{"compound": "ZnMnSe2", "space_group": "P3m1", "system": "at 300 K", "method": "r2SCAN", "lattice thermal conductivity (κ_l) along [100] [W/mK]": 11, "phonon thermal conductivity along b [W/mK]": 11, "lattice thermal conductivity along the c axis [W/mK]": 10}
{"compound": "MgBi₂F₁₂", "space_group": "P1̄", "method": "r2SCAN+rVV10", "computed smallest direct band-gap energy E_g,dir [eV]": 3.15, "computed band gap including spin-orbit coupling [eV]": 3.19}
{"compound": "monoclinic copper niobate", "method": "r2SCAN", "rms vibrational amplitude of O in the a direction at 298 K [Å]": 0.077, "square root of the b-axis mean-square displacement of O at 298 K [Å]": 0.081, "298 K rms displacement ⟨u_c²⟩^(1/2) of oxygen atoms [Å]": 0.084}
{"compound": "VTaAg₆S₈", "space_group": "P4̄m2", "method": "r2SCAN+rVV10", "average on-site force constant of Ag [N/m]": 69, "average on-site force constant of Ta [N/m]": 383, "average on-site force constant of V [N/m]": 298, "average on-site force constant of S [N/m]": 150}
{"compound": "ErZnGa", "space_group": "P63mc", "method": "r2SCAN", "plasma frequency along the a axis [eV]": 3.0, "plasma frequency ω_p along c [eV]": 1.6}
{"compound": "natrotantite (Ta₄Na₂O₁₁)", "method": "r2SCAN", "vibrational free energy at 50 K [meV atom⁻¹]": 66, "vibrational free energy at 100 K [meV atom⁻¹]": 64, "vibrational free energy at 200 K [meV atom⁻¹]": 53, "vibrational free energy at 298 K [meV atom⁻¹]": 35, "vibrational free energy at 600 K [meV atom⁻¹]": -56, "vibrational free energy at 1000 K [meV atom⁻¹]": -232}
{"compound": "copper hydrogen phosphate", "space_group": "R3̄", "method": "r2SCAN and HSE06", "ε_inf": 2.59, "lattice contribution to the static dielectric constant": 2.18, "refractive index": 1.61, "n_max − n_min": 0.026, "sub-gap reflectivity R": 0.054, "clamped-ion polarisability [Å³ per formula unit]": 6.81}
{"compound": "Ag2O3", "space_group": "Fdd2", "system": "at 300 K", "method": "r2SCAN", "median phonon group velocity (heat-carrying modes, κ_max direction) [km s⁻¹]": 2.0, "κ-weighted median phonon lifetime for transport along the most conductive direction [ps]": 28}
{"compound": "scandium oxysulfide", "space_group": "P3̄m1", "method": "r2SCAN", "upper limit of the phonon spectrum [cm^-1]": 627, "highest zone-center longitudinal optical phonon frequency [cm^-1]": 627, "first moment of the normalized phonon density of states [cm^-1]": 330, "Debye temperature from the mean phonon frequency [K]": 633, "largest gap in the phonon spectrum [cm^-1]": 0, "phonon zero-point energy E_ZP [meV atom⁻¹]": 61.3}
{"compound": "RhSbP", "space_group": "P2₁/c", "system": "free carriers (electrons)", "method": "HSE06 + SOC", "Seebeck coefficient S at T = 600 K and doping concentration 1e+18 cm⁻³ [μV/K]": -651, "Seebeck coefficient S at T = 600 K and doping concentration 1e+19 cm⁻³ [μV/K]": -480, "Seebeck coefficient S at T = 600 K and doping concentration 1e+20 cm⁻³ [μV/K]": -291, "Seebeck coefficient S at T = 600 K and doping concentration 1e+21 cm⁻³ [μV/K]": -139}
{"compound": "Al₄NiZnO₈", "space_group": "R3m", "system": "at 300 K", "method": "r2SCAN+U", "50% thermal conductivity accumulation frequency at 100 nm grain size [cm^-1]": 138, "90% thermal conductivity accumulation frequency at 100 nm grain size [cm^-1]": 443}
{"compound": "Bi₄Au₃Pr₃", "space_group": "I4̄3d", "system": "at 300 K", "method": "r2SCAN+rVV10", "κ_L [W/mK]": 1.6, "isotope-pure lattice thermal conductivity (LTC) [W/mK]": 1.6, "lattice contribution to the thermal conductivity with 100 nm grains [W/mK]": 0.97, "lattice thermal diffusivity [mm²/s]": 1.0, "volumetric heat capacity at constant volume [MJ/(m³ K)]": 1.51, "heat-capacity-weighted anharmonic linewidth-to-frequency ratio in percent": 1.5}
{"compound": "Cu2OCl2", "space_group": "Fddd", "method": "r2SCAN", "computed smallest direct band-gap energy E_g,dir [eV]": 1.08}
{"compound": "RhAsS", "space_group": "Pca2₁", "system": "hole transport", "method": "HSE06 + SOC", "Seebeck coefficient S at room temperature and doping concentration 1e+18 cm⁻³ [μV/K]": 584, "Seebeck coefficient S at room temperature and doping concentration 1e+19 cm⁻³ [μV/K]": 387, "Seebeck coefficient S at room temperature and doping concentration 1e+20 cm⁻³ [μV/K]": 203, "Seebeck coefficient S at room temperature and doping concentration 1e+21 cm⁻³ [μV/K]": 62}
{"compound": "LaZnPO", "space_group": "P4/nmm", "method": "r2SCAN", "root-mean-square displacement of La along one axis at 298 K [Å]": 0.075, "root-mean-square displacement of Zn along one axis at 298 K [Å]": 0.100, "root-mean-square displacement of P along one axis at 298 K [Å]": 0.088, "root-mean-square displacement of O along one axis at 298 K [Å]": 0.083}
{"compound": "Ag2CdGeS4", "space_group": "I-42m", "method": "r2SCAN", "upper limit of the phonon spectrum [cm^-1]": 394, "highest zone-center longitudinal optical phonon frequency [cm^-1]": 392, "first moment of the normalized phonon density of states [cm^-1]": 180, "Debye temperature from the mean phonon frequency [K]": 345, "largest gap in the phonon spectrum [cm^-1]": 63, "phonon zero-point energy E_ZP [meV atom⁻¹]": 33.4}
{"compound": "magnesium sulfide", "space_group": "R3m", "system": "free carriers (electrons)", "method": "r2SCAN + SOC", "highest power factor normalised by the relaxation time at 600 K with a Seebeck coefficient of magnitude no less than 100 microvolts per K [×10¹⁰ W/(m K² s)]": 6.0, "highest power factor normalised by the relaxation time at 900 K with a Seebeck coefficient of magnitude no less than 100 microvolts per K [×10¹⁰ W/(m K² s)]": 12}
{"compound": "Li₄CaB₂O₆", "space_group": "Pnnm", "method": "r2SCAN", "remark": "without LO-TO splitting", "highest Γ-point phonon frequency [cm^-1]": 1393}
{"compound": "AgAlTeS", "space_group": "Cc", "method": "r2SCAN", "remark": "signs depend on the cell's orientation", "second-order NLO tensor element d32 [pm/V]": 16.9, "second-order NLO tensor element d31 [pm/V]": -15.9, "second-order NLO tensor element d13 [pm/V]": -14.1, "second-order NLO tensor element d11 [pm/V]": -7.41, "second-order NLO tensor element d12 [pm/V]": -4.68, "second-order NLO tensor element d33 [pm/V]": 0.46}
{"compound": "CuNaO", "space_group": "I4/mmm", "system": "at 300 K", "method": "r2SCAN", "ω at 50% κ_ph accumulation [cm^-1]": 57, "ω at 90% κ_ph accumulation [cm^-1]": 160}
{"compound": "Hg₃Te₂Br₂", "space_group": "I2₁3", "method": "r2SCAN+rVV10", "constant-volume specific heat (Cv, 298 K) [J/g·K]": 0.169}
{"compound": "Y2FeO5", "space_group": "Pnma", "system": "at 300 K", "method": "r2SCAN+U", "lattice thermal conductivity (κ_l) along [100] [W/mK]": 4.2, "phonon thermal conductivity along b [W/mK]": 8.5, "lattice thermal conductivity along the c axis [W/mK]": 4.2}
{"compound": "monoclinic silver thiocyanate", "method": "r2SCAN", "remark": "without LO-TO splitting", "highest Γ-point phonon frequency [cm^-1]": 2183, "experiment": "highest zone-centre phonon 2150 cm⁻¹ (powder, Raman)"}
{"compound": "Na₂RbBO₃", "space_group": "Pmmn", "method": "r2SCAN", "average on-site force constant of Rb [N/m]": 46, "average on-site force constant of Na [N/m]": 69, "average on-site force constant of B [N/m]": 595, "average on-site force constant of O [N/m]": 270}
{"compound": "Mn₂Tb₃C₆", "space_group": "P6₃/m", "method": "r2SCAN", "percentage change in lattice constant a for a volume change of 1%": 0.32, "percent c-axis strain at 1% volumetric strain": 0.36}
{"compound": "barium magnesium niobate", "space_group": "P3̄m1", "method": "r2SCAN", "electron-phonon contribution to the band gap temperature coefficient at room temperature (fixed lattice) [meV/K]": -0.42, "fixed-lattice el-ph contribution to ΔE_g(ZPR) [meV]": -460, "electron-phonon renormalization of the band gap at room temperature (fixed lattice) [meV]": -514}
{"compound": "CaLaPtZn", "space_group": "Amm2", "method": "PBEsol + SOC", "dimensionless electron–phonon coupling (EPC) strength λ": 0.57, "share of the total EPC constant due to the three lowest-frequency phonon branches [%]": 56, "T_c [K]": 1.1, "T_c (anisotropic) [K]": 1.8, "T_c^McMillan [K]": 1.3, "critical temperature T_c estimated with the Allen–Dynes equation [K]": 1.3}
{"compound": "TcC₃O₃Cl", "space_group": "I4̄3m", "method": "r2SCAN+rVV10", "root-mean-square displacement of Tc along one axis at 298 K [Å]": 0.128, "root-mean-square displacement of C along one axis at 298 K [Å]": 0.148, "root-mean-square displacement of O along one axis at 298 K [Å]": 0.189, "root-mean-square displacement of Cl along one axis at 298 K [Å]": 0.135}
{"compound": "PtRuZr₂Sb₂", "space_group": "I4̄2d", "method": "r2SCAN", "remark": "signs depend on the cell's orientation", "piezoelectric matrix element d14 (strain-charge form) [pC/N]": 4.6, "piezoelectric matrix element d36 (strain-charge form) [pC/N]": 6.6}
{"compound": "GaCu₂ErSr₂O₇", "space_group": "Ima2", "method": "r2SCAN", "remark": "4f levels left out", "spontaneous polarisation [μC/cm²]": 23.1, "upper-bound estimate of the polarization reversal barrier E_b [meV atom⁻¹]": 42.1, "potential-well depth of the polar phase (upper limit) [meV atom⁻¹]": 42.1, "ideal polarisation reversal field (upper limit) [MV/cm]": 35.6, "energy difference ΔE (non-polar reference minus polar structure) [meV atom⁻¹]": 42.1}
{"compound": "CuRbO", "space_group": "I4/mmm", "method": "r2SCAN", "total (electronic + ionic) dielectric constant": 6.5}
{"compound": "Pd₃MgO₆", "space_group": "Cmmm", "system": "at 600 K", "method": "r2SCAN", "50% thermal conductivity accumulation frequency at 100 nm grain size [cm^-1]": 113, "90% thermal conductivity accumulation frequency at 100 nm grain size [cm^-1]": 394}